First-principles data

Within PBE, MgLiP in P-62m is found to have a volume of 16 Å³/atom. ordered W0.25Mo0.75Te2 in Pmm2 (biaxially strained by -2% in the (010) plane) was studied in rev-vdW-DF2, where its volume equals 25 Å³/atom. In experiments on unstrained RuAl (Pm-3m), the volume is 13.39 Å³/atom (diffraction). B2 ruthenium monoaluminide in Pm-3m (biaxially strained by +1% in the (111) plane) was studied in rev-vdW-DF2, where its volume equals 14 Å³/atom. scandium orthoniobate in Cmmm (biaxially strained by +2.4% in the (010) plane) was studied in MACE-MPA-0 (machine-learned potential), where its volume equals 13 Å³/atom. Within Stillinger-Weber (force field), Cd3Zn2S3Se2 in R3m is found to have a volume of 24 Å³/atom. In experiments on FeAlO3 (Pna21) at ambient pressure, the volume is 9.82 Å³/atom (30 K, diffraction). Within PET-OMat-S (machine-learned potential), FeAlO3 in R32 (6 GPa) is found to have a volume of 9 Å³/atom. Within PBE, In3Ga2Al3N8 in P3m1 (ε_[11-20] = -1.2%, uniaxial) is found to have a volume of 13 Å³/atom. ordered Mg0.25Zn0.75O in P3m1 (biaxially strained by -2.25% in the (10-10) plane) was studied in PBE, where its volume equals 12 Å³/atom. Within PBE, LiCo2GaO4 in C2/m (4 GPa) is found to have a volume of 10 Å³/atom. Ge3Sb2S3Te3 in Cm (biaxially strained by -0.75% in the (100) plane) was studied in r2SCAN, where its volume equals 28 Å³/atom. Within LDA, MgZn4S5 in R3m is found to have a volume of 19 Å³/atom. In experiments on unstrained SiO2 (P3221), the volume is 12.54 Å³/atom (diffraction). silicon(IV) oxide in P6322 (biaxially strained by +1.2% in the (0001) plane) was studied in PBEsol, where its volume equals 16 Å³/atom.